Simulation summary

crystal, symmetry, system, theory, remark, result, experimental value
CrIr3, "Pm-3m, #221", "Pt on the Cr site, 11.1% Pt substitution", PBEsol+DMFT, -, largest lasting moment of a d shell in the paramagnet 0.993 μB; largest instantaneous moment of a d shell 2.285 μB, -
Ga2Al3O8, C2/m, "(100) surface, 13.5 Å film", r2SCAN meta-GGA, -, work function 7.08 eV, -
Mg2TaN3, "C2/c, #15", "(110) surface plane, slab thickness = 9.9 Å", HSE06 hybrid DFT, -, ionization energy 4.94 eV, -
ZrSe3, "P21/m, #11", "Te on the Zr site, 1 in every 8 substituted", r2SCAN+rVV10, -, substitution energy 5.71 eV, -
LaScGa2, "Fm-3m, #225", "neutral Sc-on-La antisite, calculated in a cell of 32 atoms", r2SCAN meta-GGA, -, density of states within about 0.4 eV of the Fermi level 0.565 states/eV per atom, -
BaLaSi2, "Cmcm, #63", "(100) surface plane, slab thickness = 6.8 Å", HSE06 hybrid DFT, -, density of states within about 0.2 eV of the Fermi level 0.632 states/eV per atom, -
Cu2ZnGeTe4, I-42m, "Ir substituting for Cu, 1 in 8", DFT (PBEsol), -, substitution energy 1.51 eV, -
wurtzite MnTe, P63mc, "(11-20) surface, 8.9 Å film", DFT-LDA, not the ground state; doubtful: it includes the strain energy of another functional's geometry, surface energy 0.47 J/m², -
Mg3V2O8, "R-3m, #166", -, HSE06 hybrid DFT, -, formation energy -2.67 eV per atom, -
Ti2TaC2N, "P-3m1, #164", "(10-10) surface plane, slab thickness = 5.3 Å", N12, doubtful: it includes the strain energy of another functional's geometry, surface energy 3.60 J/m², -
ordered In0.375Ga0.625P0.25As0.75, "P1, #1", "Mg on the In site (site 3 of 3), 1 in every 6 substituted", DFT-LDA, -, calculated gap between filled and empty levels 0.000 eV, -
Ag2S, P212121, "(001) surface, 3.5 Å film", HSE06 hybrid DFT, doubtful: it includes the strain energy of another functional's geometry, surface energy 0.29 J/m², -
Mo3CoNi2Si3, Imm2, "(100) surface, 7.4 Å film", HSE06 hybrid DFT, -, work function 4.84 eV, -
ordered chalcopyrite ZnSnP2, -, "Si on the P site, 1 in every 16 substituted", r2SCAN+rVV10, -, calculated widest gap near the Fermi level 0.908 eV; calculated gap between filled and empty levels 0.000 eV, undoped ZnSnP2 (I-42d): band gap 1.45 eV (298 K)
BaCd2, "Imma, #74", "(110) surface plane, slab thickness = 6.6 Å", PET-MAD-S 1.6 (machine-learned potential), -, surface energy 0.66 J/m², -
Ca2Cu4Zn3Al, P-4m2, "neutral Al-on-Cu antisite (site 3 of 3), 30-atom cell, from the pure elements", r2SCAN meta-GGA, -, formation energy 0.09 eV, -
ordered Cd0.5Hg0.5Se0.25Te0.75, "Pm, #6", "Mn on the Cd site (next to 1 Se and 3 Te), 1 in every 8 substituted", r2SCAN+rVV10, doubtful: it includes the strain energy of another functional's geometry, substitution energy -0.17 eV, -
ordered CdS0.4Te0.6, "Imm2, #44", "(100) surface plane, slab thickness = 8.8 Å", PET-OMat-S+D3(BJ) (machine-learned potential), -, surface energy 0.39 J/m², -
VCr, Fd-3m, "(111) surface, 16.6 Å film", HSE06 hybrid DFT, -, work function 4.07 eV, -
Fe4PtNi3, "P4/mmm, #123", "neutral Ni-on-Fe antisite, 32-atom cell, μ_i = μ_i(pure element)", DFT (PBEsol), -, formation energy 0.00 eV, -
Rh3CuGa4, "C2/m, #12", "Ir on the Rh site (12-fold site), 1 in every 12 substituted", MACE-MPA-0 (machine-learned potential), doubtful: it relaxed to a cell whose proportions differ from the given one's by over 8%, substitution energy 0.51 eV, -
AlB2-type NbB2, -, "Ga on the Nb site, 4.17% Ga substitution", r2SCAN meta-GGA, -, density of states within about 0.4 eV of the Fermi level 0.327 states/eV per atom, -
K2NaInP2, C2/c, -, r2SCAN meta-GGA, -, calculated widest gap near the Fermi level 1.655 eV; calculated gap between filled and empty levels 1.655 eV, -
Mg8Sn2Se5STe4, Pm, -, HSE06 hybrid DFT, -, median energy of the optical transitions 4.456 eV, -
Fe2Pd8Sb, "C2/m, #12", "(100) surface plane, slab thickness = 20.0 Å", HSE06 hybrid DFT, -, magnetic moment 0.75 μB per atom, -
ordered AgCl0.5Br0.5, "Fmm2, #42", "(100) surface plane, slab thickness = 16.8 Å", AM05, -, electron affinity 4.22 eV, -
CdBiS2Cl, "C2/m, #12", -, r2SCAN+D3(BJ), -, volume 23.7 Å³ per atom, "CdBiS2Cl (Pnma): volume 23.76 Å³/atom (293 K, diffraction)"
ordered Sb2S0.5Se0.5Te2, -, "neutral vacancy on the Sb sublattice (site 4 of 4) in a sheet, calculated in a cell of 20 atoms", HSE06 hybrid DFT, -, calculated widest gap near the Fermi level 0.901 eV; calculated gap between filled and empty levels 0.000 eV, -
Bi2STeCl2, P3m1, "O substituting for Cl (site 1 of 2), 1 in 8", B3LYP, "doubtful: a missing or small moment may come from starting with too little spin, or none", calculated widest gap near the Fermi level 0.984 eV; net spin moment of the cell 0.000 μB; largest spin moment on one atom 0.000 μB, -
Co3Ga2Al2, "R-3m, #166", "(0001) surface plane, slab thickness = 19.2 Å", DFT (PBEsol), -, surface energy 1.58 J/m², -
K2NaCrH6, "Fm-3m, #225", -, HSE06 hybrid DFT, -, largest spin moment on one atom 3.013 μB, -
Na2FeSe2, "Ibam, #72", "neutral native Fe interstitial, 30-atom cell, μ_i = μ_i(pure element)", PET-OMat-S (machine-learned potential), not the ground state, formation energy 1.73 eV, -